Calculated properties

crystal & symmetry & system & method & remark & m$_{e}$* [mₑ] & experiment \\
\hline
Ba2SrTi3O9 & Amm2 & -0.5% biaxial strain in the (001) plane & GGA-PBE & - & 0.62 & - \\
PbSi$_{5}$C$_{6}$ & Cm & - & GGA-PBEsol & - & 0.32 & - \\
calcium cadmium oxide (Ca$_{5}$CdO$_{6}$) & Cm & -1.5% uniaxial strain along [100] & GGA-PBE & - & 0.43 & - \\
cubic SrTiO$_{3}$ & - & - & WC & - & 0.54 & electron mass 1.5 mₑ (a cyclotron mass, at a low temperature, by quantum oscillations, on electron-doped single crystals) \\
Hf$_{3}$Se$_{5}$S & - & two-dimensional (2D) nanosheet, +2.4% biaxial strain in its plane & GGA-PBE & - & 0.40 & - \\
hafnium zirconium oxide (HfZrO$_{4}$) & I4$_{1}$/a & +2% biaxial strain in the (001) plane & TPSS & - & 0.82 & - \\
Sc2InN3 & P-3m1 & +2% biaxial strain in the (10-10) plane, other dimensions held & r²SCAN+D3(BJ) & doubtful & 0.57 & - \\
In3AlO6 & R3 & - & GGA-PBEsol & - & 0.20 & - \\
layered Li$_{2}$MnO$_{3}$ & - & +1.6% uniaxial strain along [010], other dimensions held & DFT-LDA & doubtful & 3.88 & - \\
tungsten molybdenum oxide (W$_{2}$MoO$_{9}$) & Cmmm & +2% uniaxial strain along [100] & GGA-PBE & doubtful: the gap is so narrow that the bands may be inverted & 0.23 & - \\
rutile (TiO$_{2}$) & - & +1.5% shear strain between [001] and [100] & r2SCAN meta-GGA & doubtful & 0.87 & unstrained TiO2 (anatase, I41/amd): electron mass 1 m_e (smallest effective mass, slightly oxygen-deficient) \\
BaPbSr$_{2}$Hf$_{4}$O$_{12}$ & I4/mmm & +1% biaxial strain in the (001) plane, other dimensions held & GGA-PBEsol & - & 0.77 & - \\
Bi2WO6 & Cmce & +2% uniaxial strain along [001] & GGA-PBEsol & - & 0.31 & - \\
magnesium zinc oxide (MgZn$_{3}$O$_{4}$) & P3m1 & -1.2% biaxial strain in the (0001) plane & GGA-PBEsol & doubtful: the differences between the cells may be largely numerical noise or rounding & 0.21 & - \\
titanium tin sulfide (TiSn$_{2}$S$_{6}$) & P$\bar{3}$m1 & +1.6% biaxial strain in the (0001) plane, other dimensions held & PBE+D3(BJ) & doubtful & 1.09 & - \\
Ga$_{6}$As$_{3}$PSb$_{2}$ & P1 & -1.5% biaxial strain in the (001) plane & GGA-PBEsol & - & 0.03 & - \\
GeSi$_{2}$N$_{4}$ & Pm & +1.6% biaxial strain in the (001) plane, other dimensions held & GGA-PBE & - & 0.39 & - \\
SnGe3Si2N8 & Pm & - & GGA-PBEsol & - & 0.31 & - \\
Mg$_{2}$PCl & P$\bar{6}$m2 & - & r2SCAN meta-GGA & - & 0.32 & - \\
K$_{2}$Ge$_{2}$Se$_{5}$ & P2$_{1}$/m & +6.75% shear strain between [001] and [010] & GGA-PBE & - & 0.37 & - \\
SnSSe & P3m1 & on the lattice of GeSSe & PBE+D3(BJ) & doubtful: the gap is so narrow that the bands may be inverted & 0.24 & - \\
tin lead bromide (SnPbBr$_{4}$) & P2/m & +1.8% shear strain between [010] and [001] & DFT-LDA & - & 0.37 & - \\
WGeSi$_{2}$O$_{8}$ & P3m1 & - & DFT-LDA & - & 1.86 & - \\
RbH$_{8}$InN$_{4}$ & P4/n & -1.5% biaxial strain in the (001) plane & GGA-PBEsol & - & 0.40 & - \\